Er2Au2Sn (P42/mnm): theory against experiment

Volume: calculated: r²SCAN 22.53 Å³/atom | measured: 22.39 Å³/atom (diffraction)